First-principles data

* trigonal Al6NP4As in P3m1, #156, at 2 gigapascals: MS1 volume 18.9 Å³ per atom
* orthorhombic GaAlPd2Mg6 in Pmm2, #25, uniaxial [010] strain of +1%: HSE06 hybrid DFT density of states within about 0.2 eV of the Fermi level 0.300 states/eV per atom, uniaxial stress, positive in tension 0.902 GPa
* TiNiAl6 in C2/m, C2/m order with 50% unlike pairs: PBEsol+DMFT largest lasting moment of a d shell in the paramagnet 0.121 μB, largest instantaneous moment of a d shell 1.659 μB, mass enhancement of the quasiparticles 1.114
* tetragonal MgLa2BaS5 in I4/mcm, #140, uniaxial [110] strain of +2%: r2SCAN meta-GGA hole mass (harmonic mean over directions) 0.758 m_e, energy relative to the unstrained cell 2.584 meV/atom, uniaxial stress, positive in tension 1.697 GPa
* tetragonal Li2Pb2STeF2 in P4mm, #99: DFT-LDA energy of formation -1.49 eV per atom
* rhombohedral MgSnPb3Te5 in R3m, #160: DFT (PBEsol) mean electron mass 0.17 electron masses
* trigonal Ti4S2Se5Te in P3m1, #156: rev-vdW-DF2 density of states within about 0.4 eV of the Fermi level 0.428 states/eV per atom
* orthorhombic PdMoNb6 in Cmmm, #65: HSE06 hybrid DFT computed band gap 0.00 eV
* orthorhombic Cd2Co in Fddd, #70: BEEF-vdW density of states within about 0.4 eV of the Fermi level 0.705 states/eV per atom, spin polarisation near the Fermi level -42.48 %, largest spin moment on one atom 1.259 μB
* Sc4PtNi2Al in R-3m, -0.5% biaxial strain in the (0001) plane: SG4 volume 16.8 Å³ per atom
* face-centered cubic Au, under biaxial strain of +1.5% in the (111) plane: DFT (PBEsol) extinction coefficient at 193 nm 1.467
* tetragonal Cu4La2P3 in I-4m2, #119: vdW-DF3-opt2 energy of formation -0.70 eV per atom
* hexagonal SnPbCu2La2 in P-6m2, #187, under biaxial strain of +1.6% in the (0001) plane: r2SCAN meta-GGA volume 25.9 Å³ per atom
* USbTe in P4/nmm: HSE06 hybrid DFT net moment 0.92 μB per atom [observed: saturation moment per atom 0.64 μB (5 K, spontaneous moment from easy-axis magnetisation)]
* cubic URb2Br6 in Fm-3m, #225: HSE06 hybrid DFT (remark: doubtful) density of states within about 0.2 eV of the Fermi level 0.912 states/eV per atom, spin polarisation near the Fermi level 100 %
* cubic Ti7LaO12 in Im-3, #204, same cell size and shape as LaMn7O12: HSE06 hybrid DFT largest spin moment on one atom 1.319 μB
* SeO2 in Pmc21, +1.5% biaxial strain in the (100) plane: HSE06+D3 computed smallest direct gap 5.574 eV, median energy of the optical transitions 9.157 eV, energy relative to the unstrained cell 0.313 meV/atom, mean in-plane stress, positive in tension 0.596 GPa
* rhombohedral AlIn3GaN5 in R3m, #160, uniaxial [11-20] strain of -1.5%: DFT (PBEsol) volume 13.5 Å³ per atom
* Ni12AlP3 in P4/mmm, +0.8% biaxial strain in the (100) plane: HISS density of states within about 0.4 eV of the Fermi level 0.357 states/eV per atom, energy relative to the unstrained cell 1.327 meV/atom, mean in-plane stress, positive in tension 2.489 GPa
* Sc2Se in P-3m1: rev-vdW-DF2 energy of formation -1.02 eV per atom
* orthorhombic Pd2Co5 in Immm, #71, FM spin arrangement: DFT-LDA density of states within about 0.4 eV of the Fermi level 1.141 states/eV per atom, spin polarisation near the Fermi level -52.90 %, largest spin moment on one atom 1.712 μB
* monoclinic Ga3In5As8 in Pm, #6: SevenNet-l3i5 (machine-learned potential) volume 27.5 Å³ per atom
* trigonal Sn4TaS6Se4 in P3m1, #156: DFT-LDA density of states within about 0.4 eV of the Fermi level 0.189 states/eV per atom
* Y3Fe2Au in P4/mmm, on the lattice of Y3Ru2Au: DFT (PBEsol) mean distance to the nearest neighbour 2.936 Å, mean distance from the Fe site to its 8 nearest neighbours 2.914 Å
* triclinic C12H10CuN12 in P-1, #2, biaxially strained by +1.5% in the (001) plane, cell otherwise fixed: HSE06+D3(BJ) computed band gap 3.78 eV
* orthorhombic C14H8N2Se3 in Pca21, #29, at 4 gigapascals: DSH (remark: doubtful: differences from other cells or methods may come from unequal k-meshes, smearings or other settings) computed smallest direct gap 2.344 eV
* hexagonal Ga6Zn2Y in P6/mmm, #191: PET-OMat-S (machine-learned potential) shear modulus (Hill average) 9.91 GPa, Young's modulus (Hill average) 27.98 GPa, elastic constant C11 77.95 GPa, elastic constant C12 58.55 GPa, elastic constant C13 35.47 GPa, elastic constant C33 68.50 GPa
* 3R-AlAgO2, +1.5% uniaxial deformation along [11-20], cell otherwise fixed: DFT (PBEsol) median energy of the optical transitions 4.824 eV, energy relative to the unstrained cell 2.039 meV/atom, uniaxial stress, positive in tension 4.301 GPa
* orthorhombic Au5Mo in Cmmm, #65: WC (remark: not the ground state) net moment 0.35 μB per atom
* Ca3Sc3Si2TaO14 in P321: r2SCAN meta-GGA volume 13.1 Å³ per atom
* PbGeS2O8 in R-3m, on the lattice of BaGeS2O8: HSE06 hybrid DFT mean distance to the nearest neighbour 1.658 Å, mean distance from the Pb site to its 14 nearest neighbours 3.032 Å
* orthorhombic HgZn3Pt4Zr8 in Immm, #71, under biaxial strain of +3% in the (001) plane: DFT (PBEsol) density of states within about 0.4 eV of the Fermi level 0.882 states/eV per atom, energy relative to the unstrained cell 10.42 meV/atom, mean in-plane stress, positive in tension 3.675 GPa